Simulation summary

When Rb3MnO3 (P21/c) is calculated with r²SCAN+U, the atomic volume is 20 Å³/atom.
We ran DFT (r2SCAN) on Sr(SCN)2 (C2/c) and found that its atomic volume is 19 Å³/atom. Experimentally, Sr(SCN)2 (C2/c) has a volume of 19.12 Å³/atom (diffraction).
When La4Ni3Sn4 (R3) is calculated with r²SCAN with the coupling to phonons, the linear specific heat coefficient at the r2SCAN level is 36.39 mJ/(mol K²).
When Hf4Fe4Ge7 (I4/mmm) is calculated with DFT (r2SCAN), the E_form is -0.4 eV/atom.
We ran derived from the Wannier-Mott model (on r²SCAN's masses and permittivity) and from G0W0@r²SCAN on AgBSe2 (I-42d) and found that its ratio of the binding energy Eb of the lowest singlet exciton to the smallest direct G0W0 quasiparticle gap is 1.35 %.
We ran the RPA on the spins' coupling (on r²SCAN+U's orbitals) on CuVF6 (P-1) and found that its RPA ferromagnetic stabilization energy is -7 meV per magnetic atom.
We ran DFT (r2SCAN) on ordered Hf0.75Ti0.25C (Cmmm) and found that its theoretical bandgap is 0.0 eV.
When the (0 4 1) face of GdCrB4 (Pbam) is calculated with r²SCAN+rVV10, the surface energy σ is 2.8 J m-2.